Calculated properties

With HSE06@PBE, we obtain for an atomically thin sheet of PtHfSe₄ (C2/m) (1L) a computed band gap of 1.2 eV. Calculations on the (110) surface of RhPtAl2 (P4/mmm) (4.4 Å film) with PBEsol yield a computed band gap of 0.0 eV. With revPBE, we obtain for a neutral Ti vacancy in rock-salt TiN (Fm-3m) (32-atom cell, Ti-rich) (remark: doubtful: it includes the strain energy of another functional's geometry) a formation energy E_f of 3.1 eV. With PW91, we obtain for ZnK₄PAs (R3m) an electron effective mass m* of 0.25 mₑ. With r²SCAN, we obtain for In₅AlP₂As₃Sb (P1) an average distance between In and its 4 nearest neighbours of 2.646 Å. With HSE06@PBE, we obtain for the (11-20) surface of NaSbTe2 (P3m1) (13.0 Å film) (remark: doubtful: the cells may differ in a second way, such as a distortion that only some of them made, so their differences needn't come from the stated change) an ionization energy of 5.4 eV. With revPBE, we obtain for HgCdV₁₂Ge₂ (Fm3̄) (remark: doubtful) a DOS within ~0.4 eV of EF of 1.378 states/eV per atom. Calculations on a sheet of 2H-NbS2 (P63/mmc) (3 layers) with PBE+D3(BJ) yield a DOS within ~0.2 eV of EF of 0.849 states/eV per atom. With LDA, we obtain for a S_{B} center (site 2 of 4) in MoWB₄ (R3m) (1 in every 16 substituted) a DOS within ~0.4 eV of EF of 0.257 states/eV per atom. With optB86b-vdW, we obtain for AlCuAg(100) surface (Imm2) (d_slab = 9.1 Å) (remark: doubtful: it includes the strain energy of another functional's geometry) a specific surface energy of 1.5 J/m2. With r²SCAN, we obtain for Zn₂SeS(112̄0) surface (P3m1) (d_slab = 9.7 Å) an ionization energy of 6.1 eV. Calculations on Nb₂TaCN₂ (Immm) with vdW-DF-cx yield a DOS within ~0.4 eV of EF of 0.434 states/eV per atom. With PBEsol, we obtain for PdK₂F₆ (Fm3̄m) (remark: doubtful) a hole effective mass (harmonic mean over directions) of 4.880 mₑ. With PBEsol, we obtain for the (010) surface of In2GaAl2As5 (Cm) (4.1 Å film) an ionization energy of 5.3 eV. With PBE, we obtain for TiSi₄C₅ (Imm2) a computed band gap of 1.3 eV. Calculations on a (110) film of BP (about 10 Å thick, with As for the outermost P) with PBEsol yield an ionization energy of 5.2 eV. With PBEsol, we obtain for WZrCu₂O₆ (R3̄) an elastic tensor component C33 of 254.3 GPa, an elastic tensor component C44 of 62.19 GPa, a Poisson's ratio (Hill) of 0.394, a vL (polycrystal) of 6.230 km/s, a polycrystalline shear wave velocity of 2.607 km/s and a ΘD (elastic) of 393.0 K. Calculations on rock-salt PbSe(001) surface (d_slab = 9.2 Å) with PBEsol yield a CBM depth below vacuum of 3.8 eV. In experiments on PbSe (Fm-3m), the electron affinity is 4.2 eV. With PBEsol, we obtain for a neutral Cd_{Mn} center in MnCdSSe (R3m) (32 atoms per supercell) a DOS within ~0.4 eV of EF of 0.171 states/eV per atom, a spin polarization ratio near the Fermi energy of 3.48 %, a net magnetic moment of the simulation cell (spin only) of 4.885 μ_B and a largest atomic spin magnetic moment of 4.124 μ_B. Calculations on a sheet of In6Ga2Se3S5 with HSE06 (remark: doubtful) yield a CBM depth below vacuum of 3.9 eV. With rVV10, we obtain for an atomically thin sheet of Ga₂AlN₃ (Fmm2) (1L) a computed band gap of 2.3 eV. In the lab, Ga2AlN3 (alloy, P63mc) shows a band gap of 4.09 eV (film, photoluminescence peak). With PET-OMat-S (machine-learned potential), we obtain for TaC (P6₃mc) an average volume per atom of 14 Å³ per atom. Measurements on TaC (Fm-3m) find a volume of 11.04 Å³/atom (diffraction). Calculations on Al₃Ga₂P₃As₂(100) surface (Imm2) (d_slab = 4.0 Å) with PBE yield an average nearest-neighbor distance of 2.333 Å, a film thickness (nucleus to nucleus) of 2.782 Å and a minimum atomic pair distance r_min of 2.301 Å. With HSEsol, we obtain for ZnO a computed minimum direct band gap of 2.407 eV. In the lab, it shows a band gap of 3.35 eV (hexagonal). With PBEsol, we obtain for NaLi2Sc3N3Cl3 (Cm) a ρ_calc of 3.020 g cm⁻³, an average nearest-neighbor distance of 2.281 Å, an a of 5.757 Å, a lattice parameter b of 9.972 Å, a lattice parameter c of 6.424 Å and a β (conventional cell) of 107.4 deg. With PBE, we obtain for Al₂PAs(112̄0) surface (P3m1) (d_slab = 9.9 Å) a specific surface energy of 0.7 J/m2. Calculations on Mo₅W (P2/m) with PBEsol yield an average volume per atom of 15 Å³ per atom. Calculations on RhRu₂(001) surface (Cmcm) (d_slab = 4.3 Å) with optB88-vdW yield a work function Φ of 5.3 eV. With TPSS, we obtain for an atomically thin sheet of antimonselite (Sb₂Se₃) (N = 2 layers) an ionization energy of 5.1 eV. As measured, Sb2Se3 (orthorhombic, Pbnm setting, Pnma) has an ionisation energy of 5.13 eV ((100) face, XPS valence band edge and secondary electron cut-off). With HSE06, we obtain for AlScLuN₃(010) surface (Imm2) (d_slab = 9.0 Å) a computed band gap of 1.8 eV. With MACE-MPA-0 (machine-learned potential), we obtain for ScSbSTe₂ (R3m) (remark: doubtful: it includes the strain energy of another functional's geometry) a formation energy from the elements of -0.8 eV/atom. With MACE-MPA-0 (machine-learned potential), we obtain for PdNiSi2 (Pmn21) an average volume per atom of 13 Å³ per atom.